Calculated properties

When As₂Pd₂Y in P-3m1, no. 164 is calculated with PET-OMat-S (machine-learned potential), the atomic volume is 20.1 A^3/atom.
We ran MACE-MPA-0 (machine-learned potential) on InOTi₂ in P6₃/mmc, no. 194 and found that its atomic volume is 14.5 A^3/atom.
When AlAsBiP in Cc, no. 9 is calculated with LDA, the atomic volume is 23.8 A^3/atom.
We ran LDA on HfSSe₃Sn in Cm, no. 8 and found that its atomic volume is 23.6 A^3/atom.
We ran GGA-PBEsol on Rh2Cu3 in C2/m and found that its atomic volume is 12.4 A^3/atom.
When IrNiSnTi in I-4m2, no. 119 is calculated with r²SCAN, the atomic volume is 15.1 A^3/atom.
When PtRuScZr in F-43m, no. 216 (ε_biax = +2% in the (001) plane) is calculated with LDA, the atomic volume is 16.8 A^3/atom.
We ran BEEF-vdW on CaInLiZr in F-43m, no. 216 and found that its atomic volume is 24.4 A^3/atom.
When CdZnTe2 in Cm is calculated with HSE, the atomic volume is 32.0 A^3/atom.
When Al₂Ga₂InN₅ in Cm, no. 8 is calculated with r²SCAN, the atomic volume is 11.7 A^3/atom.
When CsHg₂Li₂RbSe₄ in Cmm2, no. 35 is calculated with PET-MAD-S 1.6 (machine-learned potential), the atomic volume is 30.0 A^3/atom.
When RbNa2Sc3Te6 in Cm is calculated with GGA-PBEsol, the atomic volume is 30.2 A^3/atom.
We ran BEEF-vdW on AlAs₃In₃Sb in Pmm2, no. 25 and found that its atomic volume is 30.0 A^3/atom.
When AuBaH₃ in R3m, no. 160 is calculated with HSE12s, the atomic volume is 16.4 A^3/atom.
We ran HSE on Au₂CoCuSn₂ in Immm, no. 71 (-0.75% uniaxial deformation along [100]) (remark: not the ground state; doubtful) and found that its atomic volume is 18.3 A^3/atom.
When NiTa₃ in Pm-3n, no. 223 is calculated with WC, the atomic volume is 16.0 A^3/atom.
We ran MS1 on Cd3ZnSe4 in P-4m2 and found that its atomic volume is 27.5 A^3/atom.
We ran LAK on Mg2ScSn in P4/mmm and found that its atomic volume is 22.1 A^3/atom.
When Ag3TaSSe3 in R3m (-0.75% biaxial strain in the (0001) plane) is calculated with GGA-PBEsol, the atomic volume is 27.7 A^3/atom.
We ran r²SCAN on Ca3YAl8 in P3m1 and found that its atomic volume is 20.9 A^3/atom.
We ran TM on Al₂In₂N₃P in Pmm2, no. 25 and found that its atomic volume is 14.8 A^3/atom.
When NbSn₂ in I4/mcm, no. 140 is calculated with GGA-PBEsol, the atomic volume is 21.9 A^3/atom. Experiment gives NbSn2 (Fddd) a volume of 22.12 Å³/atom (diffraction).
We ran r²SCAN on GaN₄Sc₃ in Cmmm, no. 65 (ε_biax = -1.5% in the (010) plane) and found that its atomic volume is 10.8 A^3/atom.
We ran rSCAN on CCaN₂ in R-3m, no. 166 and found that its atomic volume is 14.4 A^3/atom. Measurements on it find a volume of 14.54 Å³/atom (diffraction).
When CuSe₂ in P6₃/mmc, no. 194 is calculated with r²SCAN+SOC, the atomic volume is 20.7 A^3/atom. Measurements on CuSe2 (Pnnm) find a volume of 19.43 Å³/atom (diffraction).
When CdPb₄Se₄Te in I4/m, no. 87 is calculated with HSE, the atomic volume is 29.2 A^3/atom.
When HgPb₃Se₃Te in R3m, no. 160 (under 8 GPa pressure) is calculated with PET-OMAD-S (machine-learned potential), the atomic volume is 23.4 A^3/atom.
When Cu₃S₃TeV in R3m, no. 160 is calculated with MS-B86bl, the atomic volume is 21.1 A^3/atom.
When Al₂MgNi in Cmcm, no. 63 is calculated with GGA-PBEsol, the atomic volume is 15.5 A^3/atom.
When L12 AlPt₃ (ε_biax = -2.4% in the (001) plane) is calculated with OFR2, the atomic volume is 14.2 A^3/atom.
We ran HSE on Pb₂SSe in I4₁/amd, no. 141 (under 1 GPa pressure) and found that its atomic volume is 27.5 A^3/atom.
When CaCdCl₂O₂Pb in Cm, no. 8 is calculated with GGA-PBEsol, the atomic volume is 20.3 A^3/atom.